| Formula | Space group | experimental value | Functional | Cell volume per atom [Å³/atom] |
|---|---|---|---|---|
| Al2GaAs3 | Imm2 | - | MACE-MPA-0 (machine-learned potential) | 23.5 |
| Zn5S4Se | Cm | - | Stillinger-Weber (force field) | 20.5 |
| CaZrAl2Pb2 | I4mm | - | PET-MAD-S 1.6 (machine-learned potential) | 23.8 |
| r-BN | - | BN (F-43m): volume 5.91 Å³/atom (diffraction) | LDA | 8.7 |
| trigonal Hf₂CN | P3̄m1, #164 | - | PBEsol | 11.9 |
| monoclinic MgCd₄HgSeS₅ | Cm, #8 | - | PBEsol | 25.1 |
| monoclinic PtGeO₃ | Cc, #9 | - | PBEsol | 11.7 |
| tetragonal AgCoAl | I4mm, #107 | - | PET-OMat-S (machine-learned potential) | 14.0 |
| WIrO4 | P21/c | - | PBEsol | 11.1 |
| Ge3SiO8 | P2/m | - | r2SCAN | 8.9 |
| orthorhombic PdNiGeSi | Pmc2₁, #26 | - | LDA | 13.6 |
| monoclinic NbVO₅ | Cm, #8 | - | PET-OMat-S (machine-learned potential) | 13.8 |
| hexagonal SiSb₂O₇ | P6₃/m, #176 | - | r2SCAN | 14.5 |
| trigonal Ta₂NbC₃ | P3̄m1, #164 | - | PET-OMAD-S (machine-learned potential) | 11.0 |
| fcc La | - | volume 37.03 Å³/atom (diffraction) | MACE-MPA-0 (machine-learned potential) | 36.8 |
| orthorhombic YSc₂InN₄ | Pmmm, #47 | - | MACE-MPA-0 (machine-learned potential) | 12.7 |
| FeCo2Pd2 | C2/m | - | PBEsol | 12.4 |
| orthorhombic PdNiSi₂ | Pmc2₁, #26 | - | PBE | 13.6 |
| PbFCl-type SrFBr | - | - | PBEsol | 21.2 |
| GaAl2N3 | Cm | - | PET-OMat-S (machine-learned potential) | 11.0 |
| orthorhombic Cd₃F₂BrCl₃ | Fmm2, #42 | - | PBE | 29.0 |
| monoclinic AuAl | P2₁/m, #11 | - | PBE | 17.7 |
| monoclinic ordered Sn₀.₇₅Si₁.₂₅C | Pm, #6 | - | PET-MAD-S 1.6 (machine-learned potential) | 16.1 |
| triclinic SiGeS₂Se₂ | P1, #1 | - | LDA | 23.2 |